| Formula | Space group | Case | observed | Method | Remark | Result |
|---|---|---|---|---|---|---|
| Cu4FeTiO6 | P1 | - | - | r²SCAN+U | - | energy of formation -1.5 eV per atom |
| Cu$_{2}$RuO$_{3}$ | P$\bar{1}$, #2 | - | - | r²SCAN | the magnetic order is undecided | largest atomic moment 0.67 μB; magnetisation 0.17 T; size of the spin polarisation at Fermi level 99 %; lead of parallel spins over the best other order 2 meV per magnetic atom |
| LiBrF$_{4}$ | P4/nmm, #129 | - | - | HSE06 | - | calculated least direct gap 4.94 eV |
| LaAsSe | Pnma, #62 | - | - | r²SCAN+rVV10 | - | shear modulus 44 GPa; Young's modulus 109 GPa |
| calcium chloride (CaCl$_{2}$) | Fm$\bar{3}$m, #225 | - | - | r²SCAN, without spin-orbit coupling, over all directions | - | mean electron mass 0.83 electron masses |
| Nb$_{2}$VO$_{7}$ | C2, #5 | - | - | r²SCAN+U+rVV10 | - | calculated band gap 0.9 eV |
| Mo3N4 | P321 | - | - | r²SCAN | - | density 7.66 g/cm³; cohesive energy 5.60 eV/atom; states at Fermi level 0.36 per eV per atom |
| sodium nickel oxide (NaNiO$_{2}$) | C2/c, #15 | - | - | r²SCAN | - | calculated band gap 0.0 eV |
| Zn3O2S | P21 | - | - | r²SCAN+rVV10 | - | energy of formation -1.4 eV per atom |
| AgScMoO$_{5}$ | C2/m, #12 | - | - | r²SCAN | - | energy of formation -2.3 eV per atom |
| GaTa3N6 | R-3 | - | - | r²SCAN | - | density 10.25 g/cm³; cohesive energy 6.57 eV/atom |
| CoTa$_{2}$S$_{6}$ | Pm, #6 | - | - | r²SCAN+rVV10 | - | energy of formation -1.0 eV per atom |
| CeY$_{2}$Fe$_{9}$ | R$\bar{3}$m, #166 | - | - | r²SCAN | - | bulk modulus 104 GPa |
| TiGeMoS$_{4}$ | P3, #143 | - | - | r²SCAN+rVV10 | - | volume 19 Å³ per atom |
| vanadium pentoxide (V$_{2}$O$_{5}$) | C2, #5 | - | V2O5 (Pmmn): smallest direct gap 2.3 eV (powder, diffuse reflectance) | HSE06 | - | calculated least direct gap 2.49 eV |
| rhombohedral antimony selenide | - | - | Sb2Se3 (Pnma): cohesive energy 2.82 eV per atom (heats of formation); Sb2Se3 (orthorhombic, Pnma): density 5.81 g/cm³ (298 K) | r²SCAN+rVV10 | - | density 5.87 g/cm³; energy above competing phases 17 meV/atom; cohesive energy 3.01 eV/atom |
| Al$_{2}$MoO$_{6}$ | I4$_{1}$/amd, #141 | - | - | r²SCAN | - | net moment 0.0 μB per atom |
| spinel Y2MgS4 | Fd-3m | - | Y2MgS4 (phase not stated): band gap 2.38 eV (monoclinic) | TASK | - | calculated band gap 3.3 eV |
| CuFeTaO4F2 | Pna21 | - | - | r²SCAN+U | - | largest atomic moment 3.90 μB; magnetisation 0.00 T; lead of parallel spins over the best other order -45 meV per magnetic atom |
| Tl$_{2}$CuFeGa$_{2}$Te$_{6}$ | P$\bar{4}$m2, #115 | - | - | HSE06 | - | calculated band gap 0.6 eV |
| Nb$_{5}$Co$_{3}$ | Cmmm, #65 | - | - | r²SCAN | - | net moment 0.6 μB per atom |
| La$_{2}$NiGa$_{3}$ | P6/mmm, #191 | - | - | r²SCAN | - | energy of formation -0.6 eV per atom |
| Pt$_{3}$Ge$_{2}$ | Cmcm, #63 | - | - | r²SCAN | - | net moment 0.0 μB per atom |
| La$_{2}$Fe$_{3}$Si$_{4}$ | Cmcm, #63 | - | - | r²SCAN | - | shear modulus 65 GPa; Young's modulus 159 GPa |
| LiAgAl$_{2}$Te$_{4}$ | Pc, #7 | - | - | r²SCAN+rVV10 | - | net moment 0.0 μB per atom |
| chromium disulfide (CrS$_{2}$) | P$\bar{3}$m1, #164 | (0001) facet | - | r²SCAN+rVV10 | - | surface energy 0.3 J/m² |
| ScAlP$_{2}$ | Pmn2$_{1}$, #31 | - | - | r²SCAN+rVV10 | - | energy of formation -1.2 eV per atom |
| SrMnFe$_{3}$O$_{7}$ | C2, #5 | - | - | HSE06 | - | largest atomic moment 4.01 μB; magnetisation 0.00 T; lead of parallel spins over the best other order -233 meV per magnetic atom |
| YScVN$_{3}$ | P3m1, #156 | - | - | r²SCAN | - | largest atomic moment 1.27 μB; magnetisation 0.00 T; size of the spin polarisation at Fermi level 0.00 %; lead of parallel spins over the best other order -84 meV per magnetic atom |
| CsFeO$_{2}$ | P6$_{3}$22, #182 | - | CsFeO2 (Pbca): ordered moment 3.9 μB (for Fe, neutron powder diffraction) | r²SCAN+U | - | largest atomic moment 3.67 μB; magnetisation 0.00 T; lead of parallel spins over the best other order -340 meV per magnetic atom |
| ScZrVFe$_{3}$ | P6$_{3}$mc, #186 | - | - | r²SCAN | - | bulk modulus 110 GPa |
| Mo$_{4}$O$_{11}$ | Pc, #7 | - | - | r²SCAN+U | - | shear modulus 30 GPa; Young's modulus 69 GPa |